Simulation summary

According to PET-MAD-S 1.6 (machine-learned potential), Na3F2Cl (C2/c) has a formation energy of -2.60 eV atom⁻¹.
According to DFT-LDA, ordered Ti0.6Zr0.4N (R-3m) has an average DOS within approximately ±0.2 eV of the Fermi level of 0.383 states/eV per atom.
At the DFT (PBE) level, TiZrTaV (Pmm2) shows a formation energy of 0.14 eV atom⁻¹.
According to r2SCAN+rVV10, TaWMo2Se8 (Cm) (+0.75% uniaxial strain along [010]) (remark: doubtful) has an average DOS within approximately ±0.4 eV of the Fermi level of 0.249 states/eV per atom.
At the LAK level, C3Si (P3m1) shows an atomic volume of 8.2 A^3/atom.
As measured, Au (Fm-3m) has a volume of 16.96 Å³/atom (diffraction). According to PET-OMAD-S (machine-learned potential), Au (Fm-3m) has an atomic volume of 16.9 A^3/atom.
According to DFT (PBE), ordered Hf0.25Zr0.75N (Cmmm) (-1.6% biaxial strain in the (010) plane) has a distance from Zr to its farthest first-shell neighbor of 2.342 Å and an ε_⊥ (normal to the (010) plane) of 0.625 %.
At the PBEsol+U level, ScZnInO4 (R3m) (remark: doubtful) shows a m_h* (harmonic average over directions) of 2.909 mₑ.